formula & symmetry & system & method & remark & result & measured \\
\hline
tetragonal GaAl$_2$As$_3$ (gallium aluminum arsenide) & I$\bar{4}$m2 & under uniaxial strain of -1% in the [001] direction & PET-MAD-S 1.6 (machine-learned potential) & - & V/N 22.8 Å3/atom & - \\
Ga3PAsSb & Imm2 & on the lattice of In3PAsSb & revPBE & - & calculated energy band gap 0.00 eV & - \\
ZnZrH6 & R-3m & at 10 GPa & DFT (PBEsol) & doubtful & density of states within about 0.2 eV of the Fermi energy 0.075 states/eV per atom & - \\
cubic PbHfO3 & Pm-3m & started as Pmmm & HSEsol & - & calculated minimum vertical band gap 3.439 eV & PbHfO3 (perovskite, Pbam): band gap = 3.4 eV (optical measurement) \\